Within revPBE, Pb4TeSSe2 (I4/mmm) is found to have a mean atomic volume of 31.5 Å3/atom. Within r2SCAN, CsRbCd2Br6 (Fm-3m) is found to have a mean atomic volume of 33.8 Å3/atom. An atomically thin sheet of monoclinic WTa<sub>2</sub>S<sub>6</sub> (Cm) (2-layer) was studied in optB88-vdW, where its density of states N(E) averaged over approximately E<sub>F</sub> ± 0.2 eV equals 0.545 states/eV per atom. When bulk CdS (P63mc) is measured, the band gap is 2.42 eV (bulk). A (11-20) slab of hexagonal CdS (P6<sub>3</sub>/mmc) (film thickness 15.3 Å) was studied in r2SCAN+D3(BJ), where its calculated band-gap energy equals 1.49 eV. Experimentally, CdTi2 (I4/mmm) has a volume of 18.36 Å³/atom (diffraction). tetragonal CdTi<sub>2</sub> (I4/mmm) was studied in PBE, where its mean atomic volume equals 18.5 Å3/atom. Within PBE+D3(BJ), monoclinic SnHfSe<sub>3</sub>Te (Cm) is found to have a density of states N(E) averaged over approximately E<sub>F</sub> ± 0.2 eV of 0.282 states/eV per atom. A (11-20) slab of rhombohedral Al<sub>2</sub>In<sub>3</sub>AsSb<sub>4</sub> (R3m) (film thickness 8.9 Å) was studied in PBE+D3(BJ) (remark: doubtful: it includes the strain energy of another functional's geometry), where its surface energy γ equals 0.53 J/m2. In the lab, SbSeI (Pnma) shows a band gap of 1.61 eV (SbSI type). Within HSE06, orthorhombic SbSeI (Pnma) is found to have a calculated band-gap energy of 1.92 eV.